Calculated properties

When Ag$_2$CaS$_4$Sn (P$\bar{4}$2m, #111) is calculated with HSE06, the calculated direct band gap is 1.85 eV and the calculated E$_{gap}$ with SO coupling is 1.79 eV. We ran HSE06 on Ca$_2$Cs$_2$O$_6$Te (R$\bar{3}$, #148) and found that its calculated direct band gap is 4.48 eV. We ran HSE06 on zinc-blende Ge$_{0.5}$Si$_{0.5}$ and found that its calculated direct band gap is 2.54 eV and its calculated E$_{gap}$ with SO coupling is 1.03 eV. In experiments on Ge0.5Si0.5 (alloy, amorphous), the optical gap is 1.43 eV (film, hydrogenated a-Si,Ge:H, about 50 at.% Ge, magnetron sputtered, Tauc plot). We ran HSE06 on B$_2$H$_{10}$LiN$_2$Na (P$\bar{1}$, #2) and found that its calculated direct band gap is 5.72 eV. When ordered Ga$_{0.5}$Al$_{0.5}$Sb (I$\bar{4}$2d, #122) is calculated with r2SCAN+rVV10, the calculated direct band gap is 1.28 eV. When Hg$_2$IP (Pmma, #51) is calculated with HSE06+D3, the calculated direct band gap is 1.78 eV, the mass per unit volume is 7.75 g/cm3 and the E$_{compound}$ − E$_{competing}$ phases is 22 meV/atom. When ordered Mg$_{0.75}$Zn$_{0.25}$S (Pmn2$_1$, #31) is calculated with HSE06, the calculated direct band gap is 4.25 eV. When Cl$_2$Sr$_2$Te (P$\bar{3}$m1, #164) is calculated with HSE06, the calculated direct band gap is 4.12 eV. We ran HSE06 on Mg$_3$MnTe$_4$ (I$\bar{4}$2m, #121) and found that its calculated direct band gap is 3.16 eV and its calculated E$_{gap}$ with SO coupling is 3.00 eV. When Ba$_2$O$_8$P$_2$Zn (C2/m, #12) is calculated with HSE06, the calculated direct band gap is 5.70 eV. When AlSiS (R-3m) is calculated with HSE06, the calculated direct band gap is 2.13 eV. When Al$_2$Mg$_2$S$_5$ (P$\bar{3}$m1, #164) is calculated with HSE06, the calculated direct band gap is 3.19 eV. We ran HSE06 on Au$_2$Se$_2$Sr (I4$_1$/amd, #141) and found that its calculated direct band gap is 2.50 eV. We ran HSE06 on SrSiN2 (P21/c) and found that its calculated direct band gap is 4.22 eV. When it is measured, the optical gap is 4.2 eV (roughly, at an unstated temperature). We ran HSE06 on calcite-type BGaO$_3$ and found that its calculated direct band gap is 6.24 eV, its calculated E$_{gap}$ with SO coupling is 6.24 eV, its mass per unit volume is 4.978 g/cm3 and its E$_{compound}$ − E$_{competing}$ phases is -8 meV/atom. We ran HSE06 on ordered CaSe$_{0.8}$S$_{0.2}$ (Immm, #71) and found that its calculated direct band gap is 3.31 eV.